DFT results

According to HSE06+D3, orthorhombic dicobalt silicide has a cell parameter a of 4.772 angstrom, a b of 3.748 angstrom and a c of 6.976 angstrom. In experiments on it, a = 4.906, b = 3.729, c = 7.09 Å (powder, Guinier X-ray diffraction, on the paper's own axes).

At the HSE06+D3 level, NaAl11O17 in P63/mmc shows a cell parameter a of 5.556 angstrom and a c of 22.392 angstrom. As measured, NaAl11O17 (P63/mmc) has a = 5.594, c = 22.53 Å (β-alumina).

According to r2SCAN0, tetragonal PbBrF (lead fluorobromide) in P4/nmm has a cell parameter a of 4.167 angstrom and a c of 7.719 angstrom. As measured, it has a = 4.18, c = 7.59 Å (PbFCl type).

According to SCAN, SiB6 in Pm-3m has a cell parameter a of 4.116 angstrom. Experimentally, it has a = 4.13 Å (diffraction).